## Al1 Mo1 Ti2 (Fm3̄m, No. 225), (110) surface plane, 4.4 Å film
LDA results
WF: 4.43 eV

## 4H-GaSe, 2D sheet, 2 layers
HSE06+D3(BJ) results
calculated direct band gap: 2.389 eV
expt.: GaSe (P63mc): band gap = 2.3 eV (film, 3 layers, 77 K, scanning tunnelling spectroscopy)

## Au1 Cu1 Sn1 (I4/mmm, No. 139), neutral gold vacancy, 30-atom cell, from the pure elements
PBEsol results
energy of formation: 0.97 eV

## Pd2 Si2 Th1, (100)-cut slab, about 10 Å thick
r2SCAN results
N(E) within ~0.2 eV of E_F: 0.623 states/eV per atom

## rock-salt SrSe (Fm-3m)
PBE0@PBE results
calculated widest gap in the density of states around E_F: 3.864 eV
calculated occupied-unoccupied gap: 3.864 eV
expt.: optical gap = 3.73 eV (NaCl type, 300 K, absorption edge)

## full-Heusler NbFe₂Al, (110) surface plane, 4.2 Å film
PBEsol results
remark: doubtful
WF: 4.51 eV

## Pt1 Si1 Sr1 (P2₁3, No. 198)
PBE results
length of lattice vector a: 6.541 Å
crystal density: 7.378 g/cm^3
mean nearest-neighbour distance: 2.637 Å
minimum nearest-neighbour distance: 2.360 Å
expt.: a = 6.485 Å

## ordered InSe₀.₅S₀.₅ (R3m, No. 160), 2D sheet, 4 layers
BLYP+D3 results
remark: doubtful
IP: 5.48 eV

## ordered GaTe₀.₅Se₀.₅ (Cm, No. 8), 2D sheet, 1 layer
r2SCAN+D3(BJ) results
remark: doubtful
E_vac − E_CBM: 3.92 eV

## HfS2 (P63mc), sheet, 2 layers
r2SCAN+rVV10 results
IP: 6.63 eV

## Hf2N2S (P-3m1), Ti substituting for Hf, 1 in 12
LDA results
calculated widest gap in the density of states around E_F: 0.603 eV
calculated occupied-unoccupied gap: 0.603 eV

## Sc2In2GaN5 (R3m), C substituting for N (next to 3 In and 3 Sc), 1 in 20
PBEsol results
length of lattice vector a: 3.191 Å
c-axis lattice parameter: 38.85 Å
doped-site bond distance d_avg, averaged over the 6 nearest neighbours: 2.262 Å
volume change per atom: 0.572 %